First-principles data

| Formula | Symmetry | experiment | Theory | Remark | Result |
|---|---|---|---|---|---|
| covellite copper(II) sulfide | - | volume 16.97 Å³/atom (diffraction) | r2SCAN+rVV10 | - | average volume per atom 17 Å³/atom |
| Cd1 K1 N3 O6 | No. 146 | - | HSE06 | - | computed minimum direct energy gap 4.14 eV |
| As1 I2 Sc3 Se2 | No. 71 | - | r²SCAN | - | average electron effective mass 0.60 m_e |
| potassium copper phosphide (K2CuP) | No. 63 | - | r2SCAN+rVV10 | - | density 2.82 g/cm³; energy above the convex hull of competing phases -30 meV/atom; crystal binding energy relative to isolated atoms 2.81 eV/atom |
| Bi2SnSe4 | P3m1 | - | HSE06 | - | computed minimum direct energy gap 0.07 eV |
| intermetallic Ra2BaAu2 | No. 127 | - | r²SCAN | - | net spin moment 0.0 μB/atom |
| scandium hafnium silicide (ScHf2Si2) | No. 127 | - | r²SCAN | - | current spin polarisation (positive for majority spin) 19 %; smallest principal plasma frequency 2.68 eV; largest principal value of the plasma frequency tensor 2.96 eV; resistivity–MFP product 19.8 10⁻¹⁶ Ω m²; minimum ρλ over the transport axes 17.4 10⁻¹⁶ Ω m²; ρ0λ along the worst transport axis 21.3 10⁻¹⁶ Ω m² |
| LiBiCl4 | P-1 | - | r2SCAN+rVV10 | - | average volume per atom 24 Å³/atom |
| rubidium silver bismuth bromide (Rb2AgBiBr6) | No. 87 | - | HSE06 | - | computed energy band gap 2.6 eV |
| samarium zirconium fluoride (Sm2Zr3F16) | No. 89 | - | r²SCAN | 4f moments left out | net spin moment 0.0 μB/atom |
| scandium indium telluride (ScInTe2) | No. 166 | - | r2SCAN+rVV10 | - | enthalpy of formation -1.0 eV/atom |
| CuBe2BS4 | P-421m | - | HSE06 | - | computed minimum direct energy gap 3.43 eV |
| Zr2Os5IrB | I4mm | - | r²SCAN | - | average volume per atom 15 Å³/atom |
| potassium nickel phosphide (K2NiP) | No. 187 | - | r²SCAN | - | enthalpy of formation -0.4 eV/atom |
| intermetallic ThPd5 | No. 12 | - | r²SCAN | - | density 12.20 g/cm³; energy above the convex hull of competing phases 47 meV/atom; crystal binding energy relative to isolated atoms 5.06 eV/atom; DOS(EF) 0.37 per eV per atom |
| lithium strontium aluminum antimonide (LiSrAlSb2) | No. 119 | - | r²SCAN | - | high-frequency relative permittivity 11.73 |